| crystal | symmetry | system | method | remark | calculated smallest direct gap [eV] | experiment |
|---|---|---|---|---|---|---|
| WSSe | P3m1 | two-dimensional (2D) nanosheet, 3 ML | DFT-r2SCAN | - | 0.695 | WSSe (alloy, P63/mmc): optical gap = 1.77 eV (1 layer, micro-photoluminescence peak) |
| Cu3BrI2 | Imm2 | (100) surface, 8.5 Å film | DFT-HSE06 | - | 2.950 | - |
| CsAgCl2 | Cmcm | (001) facet, 8.7 Å thick layer | PBE+D4 | - | 2.710 | - |
| AgCuIn2S4 | I-4 | - | DFT-r2SCAN | - | 0.448 | - |
| Bi2OS2 | P4/nmm | two-dimensional (2D) nanosheet, 1-layer | HSE06@PBE | - | 1.225 | Bi2OS2 (P4/nmm): optical gap = 0.99 eV (from a Tauc plot that assumes a direct transition, at an unstated temperature, by diffuse reflectance, on a powder) |
| wolframite-type scandium tantalate | P2/c | (001) facet, 10.1 Å thick layer | DFT (LDA) | - | 3.226 | - |
| NaAsF6 (sodium hexafluoroarsenate) | - | slab model of the (001) surface, about 8 Å thick, orientation given in the ordered crystal's axes, with chlorine in place of the outermost fluorine | DFT-HSE06 | - | 5.450 | - |
| lonsdaleite (carbon) | P63/mmc | (10-11) facet, slab thickness 12.5 Å, H-passivated | DFT-r2SCAN | - | 2.631 | bulk C (diamond, Fd-3m): smallest direct gap = 7.3 eV |
| MoSeTe | R3m | two-dimensional (2D) nanosheet, 1-layer | DFT-r2SCAN | - | 1.466 | - |
| LaAgZnAs2 | P3m1 | (11-20) facet, 4.3 Å thick layer | DFT-PBEsol | - | 1.014 | - |
| 1T-SnSe2 | P-3m1 | sheet, 3 layers | HSEsol | - | 1.537 | bulk SnSe2 (CdI2 type (C6), P-3m1): smallest direct gap = 1.62 eV (direct transition, optical absorption) |
| WS2 (tungsten disulfide) | P63/mmc | two-dimensional (2D) nanosheet, 1-layer | PBE+D3(BJ) | - | 1.920 | WS2 (P63/mmc): smallest direct gap = 1.97 eV (roughly, as the A exciton's energy, at an unstated temperature, by spectroscopic ellipsometry, on exfoliated multilayer flakes) |
| InBP2 | R3m | (11-20) facet, 7.3 Å thick layer | DFT-PBEsol | - | 0.752 | - |
| SrZn2AsSb | P3m1 | (11-20) facet, 8.7 Å thick layer | DFT-PBE | - | 0.766 | - |
| Pt2SSe3 | Pm | - | r2SCAN+rVV10 | doubtful: the gap is so narrow that the bands may be crossed or inverted | 0.516 | - |
| Ca3BN3 | P4/mmm | (110) surface, 7.6 Å film | HSE06@PBE | - | 1.870 | - |